{"compound": "NbCo2", "space_group": "C2/m", "experimental value": "NbCo2 (MgCu2 type, Fd-3m): Debye temperature 495 K (calorimetric, extrapolated to 0 K)", "method": "DFT-PBEsol", "aggregate compressional wave velocity VP [km/s]": 6.271, "shear sound speed (polycrystalline) [km/s]": 3.203, "θD^el [K]": 462.3}
{"compound": "ThNF", "space_group": "R-3m", "experimental value": "band gap 3.0 eV (approximate experimental value)", "method": "sX-LDA", "calculated band-gap energy [eV]": 2.89}
{"compound": "CuMnGaS3", "space_group": "P1", "system": "parallel spins", "method": "DFT-r2SCAN", "calculated band-gap energy [eV]": 0.76}
{"compound": "PbGe7SeTe7", "space_group": "Cm", "method": "DFT-r2SCAN", "unit-cell parameter a [Å]": 15.13, "lattice parameter b [Å]": 4.202, "c lattice constant [Å]": 14.58, "volumetric mass density [g/cm3]": 6.115, "⟨dNN⟩ [Å]": 2.781, "β angle of the conventional unit cell [deg]": 98.72}
{"compound": "B3Al5As3Bi5", "space_group": "R3m", "method": "DFT-PBEsol", "N(E) within ~0.4 eV of EF [states/eV per atom]": 0.158}
{"compound": "Ag2InSbSe4", "space_group": "F222", "method": "DFT-r2SCAN", "unit-cell parameter a [Å]": 7.998, "lattice parameter b [Å]": 7.999, "c lattice constant [Å]": 11.55, "volumetric mass density [g/cm3]": 6.905, "⟨dNN⟩ [Å]": 2.815}
{"compound": "Pb4SnS3Se2", "space_group": "I4/mmm", "system": "2 GPa", "method": "DFT-r2SCAN", "dilatation ΔV/V [%]": -3.338}
{"compound": "CuAuNiSn2", "space_group": "P3m1", "method": "DFT-HSE06", "calculated band-gap energy [eV]": 0.00}
{"compound": "Ag5Al4", "space_group": "P-1", "method": "DFT-r2SCAN", "N(E) within ~0.2 eV of EF [states/eV per atom]": 0.199}
{"compound": "AgAlS2", "space_group": "Pna21", "method": "DFT-r2SCAN", "me* [m₀]": 0.24}
{"compound": "Y2TaAs3O", "space_group": "Immm", "method": "DFT-r2SCAN", "N(E) within ~0.2 eV of EF [states/eV per atom]": 0.100}
{"compound": "C12H12CrO6", "space_group": "R3", "system": "0.5 GPa", "method": "HSE06+D3(BJ)", "lowest ω_opt(Γ) (< 0 if imaginary) [cm⁻¹]": 71.88}